Simulation summary

alpha-hexalithium uranate by PET-MAD-S 1.6 (machine-learned potential) → average volume per atom 11.5 Å³/atom [experimental value: Li6UO6 (R-3m): volume 11.35 Å³/atom (diffraction)]
NbRhAl5 (space group P4/mmm) by DFT-r2SCAN → average volume per atom 16.0 Å³/atom